Within DFT (PBE), a 2D sheet of PbFI is found to have an ionization potential (IP) of 6.57 eV.

AgAsO3 (space group C2/c, #15) was studied in DFT (PBE), where its cell length a equals 11.46 Å, its lattice parameter b equals 11.08 Å, its unit-cell parameter c equals 5.202 Å, its density ρ equals 4.833 g/cc, its average nearest-neighbor distance equals 1.809 Å and its β (conventional cell) equals 106.4 °.

Fe3Co3Mg2C2 (space group P4mm, #99) (+1% uniaxial strain along [110]) was studied in BLYP, where its magnetic moment per atom equals 0.51 μ_B/atom.

Within r2SCAN meta-GGA, In5AlAs4P2 (space group Pmm2, #25) is found to have a mean atomic volume of 26.5 Å^3/atom.

LiHNb2O6 (space group R3) was studied in SevenNet-0 (machine-learned potential), where its lowest ω_opt(Γ) (< 0 if imaginary) equals -1618 1/cm.

Cu4TiS4 (space group I-42m, #121) was studied in DFT (PBEsol), where its cell length a equals 5.370 Å, its unit-cell parameter c equals 10.49 Å, its density ρ equals 4.722 g/cc and its average nearest-neighbor distance equals 2.292 Å.

SrAgSeCl (space group P4/nmm, #129) was studied in DFT (PBEsol), where its heat of formation equals -1.41 eV atom⁻¹.

Nb2S3Se (space group P-6m2, #187) (P-6m2 order with 15% unlike pairs) was studied in GFN1-xTB (tight binding), where its electronic density of states near the Fermi level (within about 0.4 eV) equals 1.027 states/eV per atom.

Au4CuIn2Sn (space group Pmm2, #25) (at 12 GPa) was studied in DFT (PBEsol), where its electronic density of states near the Fermi level (within about 0.2 eV) equals 0.302 states/eV per atom.

Within DFT (PBE), dhcp Al is found to have an electronic density of states near the Fermi level (within about 0.2 eV) of 0.407 states/eV per atom.

Sr2NbGaO6 (space group Fm-3m, #225) was studied in MACE-MPA-0 (machine-learned potential), where its mean atomic volume equals 12.8 Å^3/atom.

Sn2CSi (space group P3m1, #156) (at 4.5 GPa) was studied in DFT (PBE), where its mean atomic volume equals 20.8 Å^3/atom.

PtS (space group P42/mmc) (+2% biaxial strain in the (001) plane) was studied in optB88-vdW, where its energy relative to the unstrained structure equals 7.402 meV atom⁻¹ and its ⟨σ∥⟩ (tension positive) equals 2.964 GPa.

CsCl-type PdBe was studied in r2SCAN meta-GGA, where its density ρ equals 8.585 g/cc, its average nearest-neighbor distance equals 2.439 Å, its cell length a equals 2.816 Å and its mean bond length between the Be site and its 8 nearest neighbours equals 2.439 Å. In experiments on it, the density is 8.54 g/cm³ (X-ray density) and a = 2.819 Å (cubic).

Cs2CoSe2 (space group Ibam) (-0.8% biaxial strain in the (100) plane) was studied in DFT (PBEsol) (remark: not the ground state), where its highest spin moment of any atom equals 2.139 μ_B and its ⟨σ∥⟩ (tension positive) equals 0.098 GPa.

Within PBE+D3, SnO2 (space group P63mc) is found to have a mean atomic volume of 13.1 Å^3/atom. As measured, SnO2 (P42/mnm) has a volume of 11.91 Å³/atom (diffraction).

Sn7Si5 (space group Cm, #8) was studied in r2SCAN+rVV10, where its electronic density of states near the Fermi level (within about 0.4 eV) equals 0.062 states/eV per atom.

SnPb3C2Ge2 (space group Pmm2) was studied in DFT (PBEsol), where its density ρ equals 7.957 g/cc, its average nearest-neighbor distance equals 2.399 Å, its cell length a equals 3.814 Å, its lattice parameter b equals 4.129 Å, its unit-cell parameter c equals 12.05 Å and its mean bond length between the Pb site and its 2 nearest neighbours equals 2.368 Å.

δ-NbN was studied in r2SCAN+rVV10, where its mean atomic volume equals 11.0 Å^3/atom. In experiments on it, the volume is 10.47 Å³/atom (diffraction).

Within DFT (PBE), Li4MoFe3P4 (space group Amm2, #38) is found to have a magnetic moment per atom of 0.24 μ_B/atom.

Si2P2O (space group Cmc21, #36) (-1% biaxial strain in the (001) plane) was studied in DFT (PBE), where its maximum distance from O to its first-shell neighbors equals 1.683 Å and its relative change in the (001) interplanar spacing equals 0.155 %.

ZrNb2N3 (space group Immm, #71) (+2% biaxial strain in the (001) plane) was studied in DFT (PBEsol), where its electronic density of states near the Fermi level (within about 0.2 eV) equals 0.436 states/eV per atom, its energy relative to the unstrained structure equals 13.96 meV atom⁻¹ and its ⟨σ∥⟩ (tension positive) equals 9.765 GPa.

Within PBE+D3, wurtzite MgTe (remark: without LO-TO splitting) is found to have an ω_max(Γ) of 264 1/cm.

MgZn2O3 (space group P3m1) (-3% biaxial strain in the (0001) plane) was studied in DFT (PBEsol), where its relative change in the (0001) interplanar spacing equals 3.010 %.